Simulation summary

| Crystal | Symmetry | Functional | Bulk modulus [GPa] | experimental value |
|---|---|---|---|---|
| AlB2-type TaB2 | P6/mmm | r2SCAN0 | 336 | bulk modulus = 336.3 GPa (AlB2-type hexagonal, powder, equation of state from high-pressure X-ray diffraction) |
| yttrium gallium garnet (Y3Ga5O12) | - | PBE0 | 174 | bulk modulus = 175 GPa (garnet, single crystal, from measured elastic constants, Brillouin scattering) |